GeHf5N8 (Pm) was studied in DFT (PBE) (remark: doubtful), where its hole mass (harmonic mean over directions) equals 1.627 m_e.

Within WC, elpasolite caesium lithium yttrium chloride (+2% uniaxial strain parallel to [110]) is found to have a theoretical smallest direct gap of 4.805 eV. When unstrained Cs2LiYCl6 (Fm-3m) is measured, the band gap is 7.5 eV (estimate from optical spectroscopy).